DFT results

crystal  space group  case  theory  remark  result  experiment
monoclinic In2GaAlO6  Cm  -3% strain along [010], no Poisson relaxation  MACE-MPA-0+D3(BJ) (machine-learned potential)  -  energy relative to the unstrained cell 9.208 meV/atom; uniaxial stress, positive in tension -8.725 GPa  -
monoclinic Mg2Zn2Se3Te  Cm  -  revPBE  -  volume 28 Å³/atom  -
LaSc3O6  P3m1  -  DFT-PBE  -  hole mass (harmonic mean over directions) 1.427 m_e  -
rhombohedral Tl3SbS3  R3m  -  HSE06@PBE  -  calculated band gap 1.7 eV  band gap 1.48 eV (direct)
Ni2AgSn  F-43m  -  RPBE  without LO-TO splitting  highest zone-center phonon frequency 195 cm-1  -
Sn7Si5  P3m1  -3% biaxial strain in the (0001) plane  GFN1-xTB (tight binding)  -  volume 28 Å³/atom  -
FePd  P63/mmc  -  DFT-PBEsol  -  formation energy 0.0 eV/atom  -
orthorhombic Ga2AlAs2Sb  Imm2  -2.25% strain along [100], no Poisson relaxation  DFT-PBEsol  -  energy relative to the unstrained cell 5.110 meV/atom; uniaxial stress, positive in tension -2.885 GPa  -
monoclinic Hf3NbSe8  C2/m  -  TPSS  doubtful: it includes the strain energy of another functional's geometry  formation energy -1.0 eV/atom  -
orthorhombic Sn2SbS2I3  Cmcm  -  rev-vdW-DF2  -  lattice constant a 4.280 Å; lattice constant b 14.07 Å; lattice constant c 16.03 Å; density 5.533 g/cm³; mean distance to the nearest neighbour 2.907 Å; shortest distance from S to its first shell of neighbours 2.632 Å  a = 4.272, b = 14.075, c = 16.46 Å (powder X-ray diffraction, on the paper's own axes), density 5.44 g/cm³ (orthorhombic, X-ray density)
zinc-blende ZnSe  -  -  DFT-PBE  -  volume 24 Å³/atom  volume 22.76 Å³/atom (diffraction)
NbW2Mo  Pm  -  SCAN  doubtful: it includes the strain energy of another functional's geometry  energy relative to the P2/m order -0.038 meV/atom  -